Simulation summary

When Sn3GeO8 (space group C2/m) (+3% biaxial strain in the (001) plane) is calculated with rigid-ion Morse (force field), the strain energy E_s is 21.62 meV atom⁻¹ and the average in-plane normal stress (+ tensile, − compressive) is 9.900 GPa.
We ran DFT-PBEsol on Ba2Fe2OS2F2 (space group I4/mmm) and found that its highest spin magnetic moment among all atomic sites is 3.294 μB.
When Mg2Ge2N3Cl3 (space group R3) (+3.6% biaxial strain in the (10-10) plane) is calculated with DFT-PBEsol, the strain energy E_s is 17.21 meV atom⁻¹ and the average in-plane normal stress (+ tensile, − compressive) is 4.663 GPa.
When Mg3SSe2 (space group P-6m2) is calculated with DFT-PBE, the ρ is 3.614 g/cc, the average nearest-neighbor distance is 2.702 angstrom, the cell length a is 3.794 angstrom, the c-axis length is 19.38 angstrom and the average of the 6 shortest interatomic distances from the Mg site is 2.722 angstrom.
We ran DFT-PBE on Al6N5Sb (space group P3m1) and found that its D(E) averaged from about 0.4 eV below to about 0.4 eV above E_F is 0.105 states/eV per atom.
We ran MACE-MPA-0 (machine-learned potential) on Co5Pd2 (space group C2/m) (-1.5% biaxial strain in the (100) plane) and found that its volume per atom is 12.1 A^3/atom.
We ran DFT-PBE on HgMgS2 (space group P3m1) (+2% uniaxial strain along [0001]) (remark: doubtful) and found that its static dielectric constant is 12.9.
We ran DFT-r2SCAN on Ge3Si3N8 (space group Pm) (+1.6% biaxial strain in the (010) plane) and found that its electron effective mass m* is 0.35 m₀.
When CsSnI2Br perovskite (space group P4/mmm) (P4/mmm order) is calculated with PBE0@PBE, the calculated electronic band gap is 1.28 eV. Experimentally, CsSnI2Br (phase not stated) has an optical gap of 1.37 eV (Tauc plot).
When Sn3Si3N8 (space group R3) is calculated with mBJ (remark: doubtful), the hole effective mass (harmonic mean over directions) is 1.941 m₀.
We ran WC on SnGe4SSe4 (space group C2/m) (remark: doubtful: it includes the strain energy of another functional's geometry) and found that its formation energy per atom is -0.28 eV per atom.
We ran DFT (LDA) on cubic perovskite PbSnO3 (space group Pm-3m) (at 2 GPa) and found that its volume per atom is 12.9 A^3/atom. When PbSnO3 (Fd-3m) at ambient pressure is measured, the volume is 15.39 Å³/atom (diffraction).
When In2AlSb3 (space group Imm2) is calculated with GLLB-SC, the calculated electronic band gap is 0.65 eV.
We ran GW (G0W0 from PBEsol) on Hf2PtNiSn2 (space group R3m) and found that its calculated electronic band gap is 0.87 eV.
We ran DFT-PBEsol on WMoRu6 (space group P-6m2) (+1% biaxial strain in the (0001) plane) and found that its calculated electronic band gap is 0.00 eV.
When cubic perovskite rubidium trifluorozincate (+2% biaxial strain in the (110) plane, other dimensions held) is calculated with DFT-PBEsol, the strain energy E_s is 5.130 meV atom⁻¹.
When MgAu2 (space group Fd-3m) is calculated with DFT-PBEsol, the D(E) averaged from about 0.2 eV below to about 0.2 eV above E_F is 0.419 states/eV per atom.
When ScAl7N8 (space group Cm) (+1.5% shear strain between [100] and [001]) is calculated with DFT (LDA), the electron effective mass m* is 0.34 m₀.
When SrSeO4 (space group F-43m) is calculated with DFT-PBE, the calculated lowest direct band-gap energy E_dir is 2.940 eV.
When PbSiP2 (space group R3m) (-1.6% biaxial strain in the (0001) plane) is calculated with PBE+D3(BJ), the strain energy E_s is 4.242 meV atom⁻¹ and the average in-plane normal stress (+ tensile, − compressive) is -1.679 GPa.
We ran DFT (LDA) on PdNi (space group R-3m) and found that its D(E) averaged from about 0.2 eV below to about 0.2 eV above E_F is 1.657 states/eV per atom, its Fermi-surface average of v_F is 2.844 10⁵ m/s, its spin polarisation in the vicinity of the Fermi level is -76.31 % and its highest spin magnetic moment among all atomic sites is 0.791 μB.
We ran PBE+D3(BJ) on TaSnTe4 (space group P2/m) and found that its average of the 6 shortest interatomic distances from the Sn site is 3.007 angstrom.
When GeSi5N8 (space group Pm) (+1% biaxial strain in the (010) plane, other dimensions held) is calculated with DFT-PBEsol, the calculated lowest direct band-gap energy E_dir is 3.961 eV.
We ran SevenNet-l3i5 (machine-learned potential) on hafnium zirconate (space group I41/a) (+3% biaxial strain in the (001) plane) and found that its strain energy E_s is 33.48 meV atom⁻¹ and its average in-plane normal stress (+ tensile, − compressive) is 14.66 GPa.